Simulation summary

Calculations on BTe₃O₃F₁₅ (P6₃/m, #176) (+3% biaxial strain in the (0001) plane) with evGW0@r²SCAN yield a calculated Eg (direct) of 9.749 eV.
Calculations on Ac2HfN2S2 (I4/mmm) (-1.5% uniaxial strain along [001]) with DFT (r2SCAN) yield a CBM effective mass of 0.41 mₑ.
Calculations on RbVBr3 (P63/mmc) (+0.75% uniaxial strain along [1-100]) with DFT (PBEsol) yield a highest spin magnetic moment among all atomic sites of 2.590 Bohr magnetons, a strain energy per atom of 0.112 meV/atom and a σ (uniaxial, tension positive) of 0.191 GPa. As measured, unstrained RbVBr3 (hexagonal, P63/mmc) has an ordered moment of 1.5 μB (for V, extrapolated to 0 K).
With DFT (r2SCAN), we obtain for platinum vanadium nickel germanide (Pt₂VNiGe₂) (P4̄m2, #115) (remark: doubtful) a formation energy per atom of -0.28 eV atom⁻¹.
Calculations on Ni₆Pt₂Fe₆CoCr (Cm, #8) with HISS yield a total magnetic moment per atom of 1.57 μB per atom.
Calculations on TaLaN₂O (Fmmm, #69) (+1.5% biaxial strain in the (001) plane, other dimensions held) with mBJ yield a calculated Eg (direct) of 1.297 eV. As measured, unstrained TaLaN2O (alloy, Imma) has a band gap of 2.0 eV (optical measurement).
Calculations on hafnium zirconium ruthenium antimonide (Hf₃Zr₃RuSb₂) (P6̄2m, #189) with DFT (PBEsol) yield an atomic volume of 20.8 Å³ per atom.
Calculations on intermetallic NiPd₅ (C2/m, #12) with DFT (PBEsol) yield a total magnetic moment per atom of 0.45 μB per atom.